Task: estimate the HSE06 result for Lu2ZnNi2 (space group Immm).
Answer: computed band-gap energy 0.0 eV

Q: What does PBEsol give for KCrS2O8 (space group P-3) (remark: doubtful)?
A: The hole conductivity effective mass (directional harmonic mean) is 8.963 mₑ.

Task: estimate the WC result for Pd2CuSn4 (space group R-3m).
Answer: cell volume per atom 21 Å³/atom

Q: What does r2SCAN give for TiWPt2Al4 (space group Pmm2) (-3% biaxial strain in the (001) plane, other dimensions held)?
A: The mean nearest-neighbor separation is 2.624 angstrom, the smallest first-neighbour distance of platinum is 2.585 angstrom and the longest Pt–X distance (X = first-shell neighbor) is 2.833 angstrom.

Q: What does HSE06 give for LiSbS2 (space group Pnma) (at 3 GPa)?
A: The computed band-gap energy is 2.4 eV.

Q: What does HSE06+D3 give for LaFBr2 (space group P63/mmc) (on the lattice of LaFI2)?
A: The computed band-gap energy is 5.4 eV.

Q: What does r2SCAN give for Sr2Ca2AsBiO (space group I4mm) (+3% biaxial strain in the (110) plane) (remark: doubtful)?
A: The extinction coefficient k at 589 nm is 0.300.

Q: What does r2SCAN give for MgTlO6I (space group P312)?
A: The elastic modulus C44 is 41.82 GPa, the Poisson's ratio ν_H in the Hill approximation is 0.317, the aggregate compressional wave velocity V_P is 5.463 km/s, the transverse acoustic velocity v_T in polycrystalline form is 2.829 km/s and the Θ_D (elastic) is 410.6 K.

Q: What does PBEsol give for Sn4CdSe2Te3 (space group R3m)?
A: The enthalpy of formation is -0.3 eV per atom.

Q: What does OFR2 give for W2Ti2S3Te5 (space group P3m1)?
A: The computed band-gap energy is 0.0 eV.

Q: What does PET-OMat-S (machine-learned potential) give for FeCoPt (space group Pnma) (remark: without LO-TO splitting)?
A: The ω_max(Γ) is 264 cm^-1.

Task: estimate the PBEsol result for MgSb2O6 (magnesium antimonate) (space group P-42_1m) (remark: without LO-TO splitting).
Answer: ω_max(Γ) 802 cm^-1

Task: estimate the MACE-MPA-0 (machine-learned potential) result for Sr2BiSbO2S3 (space group P-1) (P-1 order with 60% unlike pairs).
Answer: cell volume per atom 23 Å³/atom

Task: estimate the r2SCAN result for Ba2ZnBi2 (space group Ibam).
Answer: enthalpy of formation -0.9 eV per atom

Q: What does OFR2 give for Sr2Pt4AgSb3 (space group P-4m2) (under uniaxial strain of -1.5% in the [001] direction)?
A: The E_strained − E_unstrained is 0.775 meV/atom and the longitudinal stress in uniaxial tension (+) or compression (−) is -0.893 GPa.

Task: estimate the LDA result for Ta4RhSn (space group I422).
Answer: DOS near E_F (about ±0.2 eV) 0.820 states/eV per atom

Q: What does PET-OMAD-S (machine-learned potential) give for Ca3Y (space group P4/nmm)?
A: The cell volume per atom is 38 Å³/atom.

Task: estimate the PET-OMat-S (machine-learned potential) result for LaPtPb2Si (space group I4mm).
Answer: elastic modulus C44 19.13 GPa, Poisson's ratio ν_H in the Hill approximation 0.381, aggregate compressional wave velocity V_P 3.046 km/s, transverse acoustic velocity v_T in polycrystalline form 1.337 km/s and Θ_D (elastic) 153.3 K

Q: What does HSE06 give for SrMg2Sb2O8 (space group R-3) (+2.25% (0001) biaxial strain)?
A: The out-of-plane strain normal to (0001) is -2.904 %.

Q: What does CHGNet 0.3.0 (machine-learned potential) give for Cu2Ga4S6IBr (space group P1) (at 4.5 GPa)?
A: The cell volume per atom is 21 Å³/atom.

Q: What does r2SCAN give for Mg2ZrMnN4 (space group P2/m) (lattice fixed to that of Mg2ZrTiN4)?
A: The mean nearest-neighbor separation is 2.153 angstrom and the average Mn-site bond length (6 nearest neighbors) is 2.113 angstrom.

Task: estimate the WC result for zinc blende iridium mononitride.
Answer: DOS near E_F (about ±0.2 eV) 0.615 states/eV per atom and average Fermi velocity 5.636 10⁵ m/s

Task: estimate the PET-MAD-S 1.6 (machine-learned potential) result for NaTaF6 (sodium hexafluorotantalate) (space group R-3m).
Answer: wavenumber of the lowest-lying optical phonon at the Brillouin zone centre (negative if imaginary) -143.8 cm^-1

Q: What does rev-vdW-DF2 give for 4Hc-TaSe2 (space group P63mc)?
A: The cell volume per atom is 22 Å³/atom.
In the lab, it shows a volume of 21.75 Å³/atom (diffraction).